| formula | space group | theory | remark | formation energy [eV/atom] | experimental value |
|---|---|---|---|---|---|
| Nb₄Rh | R3̄m, rhombohedral | r2SCAN-L | doubtful: it includes the strain energy of another functional's geometry | -0.15 | - |
| MgCd₂Zn₃Se₆ | Cm, monoclinic | PET-OMAD-S+D3(BJ) (machine-learned potential) | - | -0.64 | - |
| CsZnAs | P6̄m2, hexagonal | vdW-DF3-opt1 | doubtful: it includes the strain energy of another functional's geometry | -0.50 | - |
| BaAlGaO₄ | P6₃, hexagonal | SOGGA11 | - | -2.29 | - |
| Mn₂CrCGe | I4/mcm, tetragonal | DFT (r2SCAN) | doubtful: it includes the strain energy of another functional's geometry | 0.00 | - |
| AlGa4NP4 | P1 | DFT (PBEsol) | - | -0.45 | - |
| K₃WS₄ | I4̄3m, cubic | r2SCAN+SOC | doubtful: it includes the strain energy of another functional's geometry | -1.14 | - |
| NiSbAs | Pmn2₁, orthorhombic | DFT (r2SCAN) | - | -0.23 | - |
| ordered Ba₀.₂₅Sr₀.₅Ca₀.₂₅S | Cmmm, orthorhombic | hybrid DFT (HSE06) | - | -2.28 | - |
| beta-NaS | P63/mmc | DFT-LDA | - | -1.02 | formation enthalpy -398 kJ/mol for Na2S2 (powder, 298.15 K, experimental value quoted from the National Bureau of Standards tables) |
| AgZnHgGaS₂Se₂ | Cm, monoclinic | BEEF-vdW | - | -0.41 | - |
| Ag₂SnTe₃ | Cc, monoclinic | DFT-LDA | doubtful: it includes the strain energy of another functional's geometry | -0.01 | - |
| Cs4BaSrCd2As4 | I-42m | DFT (r2SCAN) | - | -0.77 | - |
| RuRh₃ | P6₃/mmc, hexagonal | r2SCAN+rVV10 | doubtful: it includes the strain energy of another functional's geometry | 0.05 | - |
| YScTa2Ir4Sb3P | Pm | TPSS | doubtful: it includes the strain energy of another functional's geometry | -0.65 | - |
| Co₆Pd | I4/mmm, tetragonal | r2SCAN+rVV10 | doubtful: it includes the strain energy of another functional's geometry | 0.01 | - |
| HfTi₂N₂ | Immm, orthorhombic | PET-OMAD-S (machine-learned potential) | - | -1.71 | - |
| Sc₃Pd₂Cu | P4/mmm, tetragonal | DFT (r2SCAN) | - | -0.72 | - |
| PbFe2SnO6 | Pmn21 | rMS-RPBEl | not the ground state; doubtful: it includes the strain energy of another functional's geometry | -1.02 | - |
| ordered Hf₀.₅Zr₀.₅SeTe | Pm, monoclinic | DFT (r2SCAN) | doubtful: it includes the strain energy of another functional's geometry | -1.29 | - |
| ordered Ta₀.₅Nb₀.₅WMo₂ | P2/m, monoclinic | hybrid DFT (HSE06) | - | -0.08 | - |
| Mg₃IrCu | Cmcm, orthorhombic | r2SCAN+SOC | doubtful: it includes the strain energy of another functional's geometry | -0.21 | - |
| RuIr | I41/amd | MS-PBEl | doubtful: it includes the strain energy of another functional's geometry | -0.03 | - |
| Ca₃Au₂AgIn₃ | P6̄2m, hexagonal | DFT (r2SCAN) | - | -0.66 | - |